## rutile germanium dioxide
r2SCAN0 results
calculated VBM–CBM gap: 4.74 eV
experiment: band gap = 4.6 eV (rutile)

## Mn2SSe (P3m1)
PBEsol results
remark: not the ground state; doubtful
D(E) averaged from about 0.2 eV below to about 0.2 eV above EF: 0.435 states/eV per atom
spin polarization near EF: -40.40 %

## Au4In7Bi (Amm2), +2.4% biaxial strain in the (100) plane
PET-OMat-S (machine-learned potential) results
energy relative to the unstrained structure: 4.818 meV/atom
avg. in-plane stress (+ = tension): 1.199 GPa

## rhombohedral Ti2Zr2HfN5 (No. 160), (0001) in-plane biaxial strain of +2.4%
PBEsol results
lattice parameter along the a axis: 3.198 Å
cell length c: 37.40 Å
density: 7.918 g/cm3
average distance from each atom to its closest neighbor: 2.215 Å
shortest center-to-vertex distance in the Ti coordination polyhedron: 2.154 Å
distance from Ti to its farthest first-shell neighbor: 2.218 Å

## orthorhombic IrZrSi2 (No. 26)
PBEsol results
formation energy: -0.62 eV per atom

## tetragonal zirconium oxysulfide (No. 129), -3% [110] uniaxial strain, lateral dimensions fixed
PBE0 results
calculated minimum direct energy gap: 2.074 eV

## pyrite-type ruthenium ditelluride, (001) in-plane biaxial strain of +1%
PET-OMat-S (machine-learned potential) results
cell volume per atom: 22.8 A^3/atom
experiment: unstrained RuTe2 (Pa-3): volume = 21.75 Å³/atom (diffraction)

## high quartz (silica)
PBEsol results
formation energy: -2.90 eV per atom
experiment: SiO2 (low quartz (α-quartz), P3121): formation enthalpy = -910.9 kJ/mol (298 K)

## GaB3N2As2 (Pmm2), at 2 GPa
rVV10 results
cell volume per atom: 13.9 A^3/atom

## tetragonal ScAuTe2 (No. 123)
PET-MAD-S 1.6 (machine-learned potential) results
formation energy: -0.48 eV per atom

## tetragonal RuZrSr2O6 (No. 87)
SevenNet-l3i5 (machine-learned potential) results
formation energy: -2.51 eV per atom

## trigonal As2AlB3N6 (No. 156), under 8 GPa pressure
GFN1-xTB (tight binding) results
D(E) averaged from about 0.4 eV below to about 0.4 eV above EF: 0.228 states/eV per atom